Computed values

germanium dioxide (Pccn); DFT (PBE); cell volume per atom 17 Å³/atom [experiment: GeO2 (P42/mnm): volume = 9.26 Å³/atom (diffraction)]